DFT results

## cubic gadolinium(III) oxide
an estimate of Ce³⁺'s light (PBEsol ΔSCF and a learned potential's force constants) results
estimated Ce³⁺ Stokes shift: 0.36 eV
est. emission FWHM per band (Ce³⁺ doublet, 300 K): 255 meV

## hexagonal GST124, (0001) face
r2SCAN+rVV10 results
specific surface energy: 0.16 J/m^2

## tungstic oxide (P4/nmm, tetragonal)
r2SCAN results
bulk modulus: 165 GPa
experiment: WO3 (P21/c): bulk modulus 27 GPa

## Li5FePd6 (Immm)
r2SCAN results
mean atomic volume: 13.1 A^3/atom

## Nb6RuPd (Pm-3, cubic)
RPBE results
E_ads(H) from RPBE: -0.75 eV
E_ads(H) − E_ads(OH) (RPBE): 0.74 eV

## CeNi2Al5 (Immm, orthorhombic)
r2SCAN results
ΔEf: -0.62 eV/atom

## Y3Si6N11 (P4bm)
r2SCAN results
ΔEf: -1.53 eV/atom

## Cu2ZrTe3 (C2/m)
PBEsol results
net spin moment: 0.00 μB per atom

## YInSe3 (Cmc21)
G0W0 with spin-orbit coupling results
theoretical band gap: 2.54 eV

## Zr5BN4 (I4/m, tetragonal), (001) face
the study of adsorption in HSE06 (starting from r2SCAN's structures) results
HSE06 ΔE_ads(H): -0.31 eV

## AgZn2GaS4 (I-42m, tetragonal)
HSE06 results
theoretical band gap: 2.72 eV

## HfNi3 (Pmmn, orthorhombic)
r2SCAN+rVV10 results
ΔEf: -0.44 eV/atom
experiment: HfNi3 (P63/mmc): formation enthalpy -200 kJ/mol, or -0.52 eV per atom

## nickel metasilicate (C2/c, monoclinic)
r2SCAN results
bulk modulus: 124 GPa

## FeSc3O6 (R-3, rhombohedral)
r2SCAN results
theoretical density: 4.14 g/cm3
energy relative to competing phases: 27 meV atom⁻¹
cohesive energy (E_coh): 6.66 eV/atom

## Tl (P63/mmc)
r2SCAN+rVV10 results
theoretical density: 11.69 g/cm3
cohesive energy (E_coh): 2.35 eV/atom
density of states at the Fermi energy: 0.393 per eV per atom
experiment: density 11.84 g/cm³ (initial density of shock samples), cohesive energy 182 kJ/mol, or 1.89 eV per atom (hcp, atomisation energy)

## ThCo2Al5 (Immm)
r2SCAN results
theoretical density: 6.17 g/cm3
energy relative to competing phases: 2 meV atom⁻¹
cohesive energy (E_coh): 4.65 eV/atom
density of states at the Fermi energy: 0.44 per eV per atom